Computed values

Ba2B3S6Br [P-1, #2] by DFT-HSE06 => calculated band gap 3.7 eV
BeCO3 [Cc] by DFT-HSE06 => calculated band gap 7.5 eV
NaTaO2 [P-6m2, #187] by DFT-HSE06 => calculated band gap 2.2 eV
thallium(I) oxalate (Tl2C2O4) [P2_1/c, #14] by DFT-HSE06 => calculated band gap 3.8 eV
BaAgH3 [Pm-3m, #221] by DFT-r2SCAN => calculated band gap 0.0 eV
AgNO3 [R3c] by r²SCAN+rVV10 => calculated band gap 2.2 eV
Ca2H3I [P-3m1] by DD-r²SCANH with spin-orbit coupling => calculated band gap 3.1 eV
LiZn2BO4 [Pmc2_1, #26] by GW (G₀W₀@r²SCAN) => calculated band gap 5.7 eV
Li2Hg2GeTe5 [C2, #5] by DD-r²SCANH with spin-orbit coupling => calculated band gap 1.3 eV
wurtzite-stannite Cu2CdGeS4 [Pmn21] by DFT-HSE06 => calculated band gap 1.7 eV [measured: band gap 2.05 eV (orthorhombic)]
selenium diiodide (SeI2) [P4_2/mnm, #136] by DFT-HSE06 => calculated band gap 1.5 eV
RbLaS2 [R-3m, #166] by DD-r²SCANH with spin-orbit coupling => calculated band gap 4.3 eV [measured: RbLaS2 (R-3m): optical gap 3.84 eV (at room temperature, from photoluminescence excitation spectra, on an Eu-doped single crystal)]
TiNbSbO6 [P2_1/c, #14] by DFT-HSE06 => calculated band gap 2.9 eV
SnP2S6 [R3, #146] by DFT-HSE06 => calculated band gap 2.1 eV [measured: band gap 2.3 eV (layered rhombohedral R3, single crystal, UV-Vis-NIR transmission)]
PdIn [Pm-3m] by r²SCAN+rVV10 => calculated band gap 0.0 eV [measured: band gap 0 eV (B2, a metal, no gap)]
YAl2Si2 [P-3m1, #164] by r²SCAN+rVV10 => calculated band gap 0.0 eV [measured: band gap 0 eV (CaAl2Si2 type, a metal, no gap)]
LiLaO2 [P4/nmm] by r²SCAN+rVV10 => calculated band gap 3.8 eV
Be2PI [Pna2_1, #33] by DD-r²SCANH with spin-orbit coupling => calculated band gap 3.3 eV
lithium scandium tetrafluoride (LiScF4) [I4/mcm, #140] by DFT-HSE06 => calculated band gap 8.4 eV
In2ZrBr6 [Fm-3m, #225] by DFT-HSE06 => calculated band gap 3.5 eV
PbZnTe2 [P3m1, #156] by DFT-HSE06 => calculated band gap 1.4 eV
CuRhO2 [P6_3/mmc, #194] by an optimally tuned hybrid with spin-orbit coupling => calculated band gap 2.4 eV [measured: CuRhO2 (R-3m): optical gap 1.9 eV (roughly, at an unstated temperature, by diffuse reflectance, on a powder)]
CoPS [Pmn21] by DFT-HSE06 => calculated band gap 1.2 eV [measured: CoPS (pyrite-type derivative, tetragonal): band gap 0.4 eV (298 K)]
Co2Os3Ir4C [P-3m1, #164] by DFT-PBEsol => calculated band gap 0.0 eV
Lu4RuOs [I422, #97] by DFT-r2SCAN => calculated band gap 0.0 eV
BaNiSn4 [Cmcm, #63] by DFT-r2SCAN => calculated band gap 0.0 eV
ThSnO3 [P4/nmm, #129] by DFT-HSE06 => calculated band gap 2.7 eV
O3-NaRhO2 by GW (G₀W₀@r²SCAN) => calculated band gap 3.0 eV [measured: band gap 1.8 eV (298 K, UV-vis diffuse reflectance)]
InSn2Br5 [I4/mcm] by optB86b-vdW => calculated band gap 2.1 eV
ZrCo3B2 [P6/mmm, #191] by DFT-r2SCAN => calculated band gap 0.0 eV
BaGa2AsH2 [Cm, #8] by G0W0 with spin-orbit coupling => calculated band gap 1.2 eV
Au3NbTe4 [P6_3/mmc, #194] by DFT-HSE06 => calculated band gap 0.0 eV